Calculated properties

With SCAN, we obtain for cubic Cu6FeGeS8 (F-43m) (under 20 GPa pressure) a magnetization M of 0.1 μB/atom.

Calculations on NaCrSe2 (R-3m) (+1.5% uniaxial strain along [1-100]) with r²SCAN yield a magnetization M of 0.8 μB/atom. When unstrained NaCrSe2 (R-3m) is measured, the saturation moment per atom is 0.75 μB (single crystal, in a saturating field, 2 K, SQUID magnetometry).

Calculations on orthorhombic MnFe2Ni9 (Cmmm) (biaxially strained by +1.6% in the (001) plane) with LDA yield a magnetization M of 1.2 μB/atom.

Calculations on hexagonal FeI3O9 (P63) ([0001] axis strained uniaxially by +1.6%) with optB88-vdW (remark: not the ground state; doubtful) yield a magnetization M of 0.4 μB/atom.

Calculations on cubic TiWCo4 (F-43m) with r²SCAN yield a magnetization M of 1.1 μB/atom.

With PBEsol, we obtain for tetragonal SmLaSb2Te2 (P4mm) (biaxially strained by +0.75% in the (100) plane) a magnetization M of 0.9 μB/atom.

Calculations on rhombohedral nickel carbonate (R-3c) (ferromagnetic (0001) planes stacked antiferromagnetically) with r²SCAN yield a magnetization M of 0.0 μB/atom.

With MS2, we obtain for trigonal CdMn3Se4 (P-3m1) (under 1.5 GPa pressure) a magnetization M of 0.6 μB/atom.

Calculations on tetragonal ordered Ba0.5Sr0.5RuO3 (P4/mmm) (biaxially strained by -1.5% in the (100) plane) with PBEsol (remark: doubtful) yield a magnetization M of 0.3 μB/atom.

Calculations on hexagonal Sr4Ni3F14 (P-62m) with PBE+U yield a magnetization M of 0.1 μB/atom.

Calculations on rhombohedral CoZnO2 (R-3m) (initialized in the R-3m phase) with SCAN yield a magnetization M of 0.8 μB/atom.

Calculations on SrMnIn2 (P4/nmm) (on the lattice of SrMnBi2) with PBEsol yield a magnetization M of 0.0 μB/atom.